Simulation summary

DFT-PBEsol gives CsKCl2 [R-3m] (+1% biaxial strain in the (0001) plane) a strain perpendicular to the (0001) plane of -1.102 %.
DFT-PBE predicts that SrEuAl8 [Cmmm] (-4.5% biaxial strain in the (001) plane) (remark: doubtful) has a DOS within ~0.2 eV of E_F of 0.338 states/eV per atom and a spin polarization P close to the Fermi level of 30.44 %.
DFT-PBEsol predicts that RbAgI2 [P-3m1, trigonal] (at 1 GPa) has a volume change of -3.831 %.
PET-MAD-S 1.6 (machine-learned potential) gives 18H-SiC (-1% biaxial strain in the (11-20) plane) an atomic volume of 10.2 Å³/atom. Experiment gives unstrained SiC (R3m) a volume of 10.36 Å³/atom (diffraction).
RPBE predicts that a two-dimensional structure of SnS has a lowest optical phonon frequency at Γ (imaginary shown as negative) of 54.10 cm-1.
DFT-PBEsol gives Co2NiAl [I4/mmm, tetragonal] (+0.75% shear strain between [100] and [001]) a magnetic moment per atom of 0.69 μ_B/atom.
DFT-PBE predicts that ilmenite-type MgTiO3 (-1% biaxial strain in the (0001) plane) (remark: doubtful) has a hole eff. mass (directional harmonic avg.) of 2.529 m₀.
LDA (VWN) gives cubic Laves phase TaCo2 a calculated band-gap energy of 0.00 eV.
MACE-MPA-0 (machine-learned potential) predicts that Fe2PtNi [I4/mmm, tetragonal] has an atomic volume of 12.8 Å³/atom.
DFT-PBE gives ordered Sc0.5In0.25Ga0.25N [I4/mmm, tetragonal] (-1.5% biaxial strain in the (001) plane) a strain perpendicular to the (001) plane of 1.308 %.
DFT (r2SCAN) predicts that Ba3HfTi2O9 [Amm2, orthorhombic] has a density of 6.768 g cm⁻³, an average nearest-neighbor distance ⟨d_NN⟩ of 2.108 Å, a lattice constant a of 12.04 Å, a b lattice parameter of 5.801 Å, a c of 5.830 Å and a mean Hf-site bond distance (CN = 6) of 2.071 Å.
DFT-PBEsol predicts that B2 CaHg has an atomic volume of 25.8 Å³/atom.
PET-OMAD-S (machine-learned potential) gives ordered Ta0.75Nb0.25C [C2/m, monoclinic] (+1% biaxial strain in the (001) plane) an atomic volume of 11.1 Å³/atom.
DFT-PBE predicts that MgZn2-type CaLi2 (on the lattice of CaMg2) has a DOS within ~0.4 eV of E_F of 0.717 states/eV per atom.
DFT (LDA) predicts that wurtzite BeO [P63mc] has a calculated band-gap energy of 7.42 eV. In experiments on it, the band gap is 10.6 eV.
DFT (LDA) predicts that a two-dimensional structure of InCl has an EA of 2.86 eV.
PBEsol+D3(BJ) gives CsLiAu2 [P4/mmm] (at 2 GPa) (remark: doubtful) a DOS within ~0.2 eV of E_F of 0.123 states/eV per atom.
rev-vdW-DF2 predicts that SbB5N6 [Cm] has an electron band mass of 1.02 m₀.
DFT-PBE gives InBi [P63/mmc, hexagonal] a DOS within ~0.2 eV of E_F of 0.588 states/eV per atom and a Fermi-surface average of v_F of 8.500 10⁵ m/s.
DFT-PBE gives AlB2N3 [Imm2, orthorhombic] a lowest optical phonon frequency at Γ (imaginary shown as negative) of 352.7 cm-1, a mean electronic dielectric constant ε_∞ of 4.779 and a static refractive index n(0) averaged over directions of 2.186.
DFT-PBEsol gives CrWN2 [P-3m1, trigonal] (-1% uniaxial strain along [0001]) (remark: doubtful) a lattice constant a of 2.780 Å, a c of 5.335 Å, a density of 12.27 g cm⁻³, an average nearest-neighbor distance ⟨d_NN⟩ of 2.058 Å, a shortest W–neighbor distance in the first coordination shell of 2.148 Å and a longest W–X distance (X = first-shell neighbor) of 2.148 Å.
DFT-PBE predicts that ordered Cd0.25Zn0.75S0.625Se0.375 [P3m1, trigonal] (+1% biaxial strain in the (11-20) plane) has a hole eff. mass (directional harmonic avg.) of 0.382 m₀.
DFT-PBEsol predicts that Nb2HfN3 [Immm, orthorhombic] (at 3 GPa) has a DOS within ~0.2 eV of E_F of 0.316 states/eV per atom.
DFT-PBEsol predicts that ordered Ta0.375Nb0.625N [Pm, monoclinic] has a formation enthalpy of -1.30 eV per atom.